Simulation summary

At the PET-OMAD-S (machine-learned potential) level, Ir5In in P-62m shows a formation energy of 0.1 eV/atom. At the r²SCAN+rVV10 level, HgGeS in P3m1, no. 156 ((0001) in-plane biaxial strain of -2.4%) shows a strain-induced change in total energy of 6.940 meV/atom and a mean in-plane normal stress in the tension-positive convention of -1.976 GPa. According to rVV10, laitakarite (Bi4Se3) in R-3m, no. 166 has a frequency of the lowest Γ-point optical mode (negative values denote imaginary frequencies) of 25.45 cm-1. At the PET-OMat-S (machine-learned potential) level, GaInNb4Hf4 in Cmmm, no. 65 shows a Voigt–Reuss–Hill shear modulus of 45.26 GPa, a VRH Young's modulus of 120.8 GPa, a VRH Poisson's ratio of 0.335, a longitudinal wave speed c_L in a polycrystal of 4.145 km/s, a transverse wave speed c_T in a polycrystalline solid of 2.065 km/s and an elastic Debye temperature θ_D of 254.7 K. According to HSE06, BCT-zinc(II) oxide (uniaxial strain ε = +2.4% along [001]) has a theoretical energy gap of 2.4 eV. Measurements on unstrained ZnO (P63mc) find a band gap of 3.37 eV (powder, 10 K, photoluminescence). According to PET-OMat-S (machine-learned potential), PbCuAgGeS3Se in P1 has a volume per atom of 24 A^3/atom. At the r2SCAN level, TaW2MoN4 in Amm2 shows a formation energy of -0.5 eV/atom. At the PBEsol level, SrHOI in P6_3mc, no. 186 ((0001) in-plane biaxial strain of -3%) shows a strain-induced change in total energy of 10.45 meV/atom and a mean in-plane normal stress in the tension-positive convention of -2.666 GPa. At the r2SCAN level, ScYN2 in Pmmn, no. 59 ((001) in-plane biaxial strain of -0.75%) shows a strain-induced change in total energy of 2.114 meV/atom and a mean in-plane normal stress in the tension-positive convention of -3.234 GPa. At the PET-OMAD-S (machine-learned potential) level, Be2Mg2SSe3 in P3m1, no. 156 shows a C44 of 11.78 GPa, a VRH Poisson's ratio of 0.342, a longitudinal wave speed c_L in a polycrystal of 5.101 km/s, a transverse wave speed c_T in a polycrystalline solid of 2.498 km/s and an elastic Debye temperature θ_D of 305.4 K. At the MACE-MPA-0 (machine-learned potential) level, Co5Mo in Cmmm, no. 65 shows a formation energy of 0.0 eV/atom. According to r2SCAN, Pb5SrSi2Cl4 in C2/m, no. 12 has a formation energy of -0.7 eV/atom. According to r²SCAN+rVV10, InGeSbSe4 in R3m, no. 160 (remark: without LO-TO splitting) has a highest-frequency Γ mode without LO–TO splitting of 220 cm-1. According to PET-OMAD-S (machine-learned potential), GaTlK2Se6 in Cm, no. 8 has a Voigt–Reuss–Hill shear modulus of 8.98 GPa, a VRH Young's modulus of 23.00 GPa, a Γ-point frequency of the computational cell's topmost phonon branch of 199.7 cm-1, a VRH Poisson's ratio of 0.280, a longitudinal wave speed c_L in a polycrystal of 2.423 km/s and a transverse wave speed c_T in a polycrystalline solid of 1.339 km/s. According to LDA, α-iron disilicide ((001) in-plane biaxial strain of -1.6%) has a volume per atom of 12 A^3/atom. When unstrained FeSi2 (P4/mmm) is measured, the volume is 12.47 Å³/atom (diffraction). At the HSE06 level, AgSrAs in P6_3/mmc, no. 194 shows a theoretical min. direct gap of 0.374 eV. According to HSE03, ScPdCu in Cmcm has a density of states within about 0.2 eV of the Fermi energy of 0.573 states/eV per atom. At the PBEsol level, Ga2Zn2Ir2TiHf in P-4m2, no. 115 shows a formation energy of -0.5 eV/atom. At the PBEsol level, Nb2CSb in R-3m, no. 166 shows a density of states within about 0.2 eV of the Fermi energy of 0.689 states/eV per atom, an average band velocity magnitude at E_F of 4.347 10⁵ m/s, a Voigt–Reuss–Hill shear modulus of 50.91 GPa, a VRH Young's modulus of 139.5 GPa, a C11 of 259.4 GPa and a C12 of 128.9 GPa. According to optPBE-vdW, Ga2Cu2SSe3 in C2, no. 5 (remark: doubtful: the gap is so narrow that the bands may be crossed or inverted) has a theoretical min. direct gap of 0.132 eV. In experiments on CuGaS0.5Se1.5 (alloy, I-42d), the band gap is 1.87 eV (experimental value quoted from Samanta). According to r2SCAN, Ca2IrPt3 in R-3m has a frequency of the lowest Γ-point optical mode (negative values denote imaginary frequencies) of 76.94 cm-1. According to HSEsol+SOC, GaCdZr4 in I422, no. 97 has a density of states within about 0.2 eV of the Fermi energy of 0.593 states/eV per atom. According to r2SCAN, Sc5C3N in P6_3mc, no. 186 (sheared by +1.5% between the [0001] and [1-100] axes) has a frequency of the lowest Γ-point optical mode (negative values denote imaginary frequencies) of 41.44 cm-1. According to OFR2, HfMnPtRh in F-43m has a net spin moment of 1.1 μB per atom.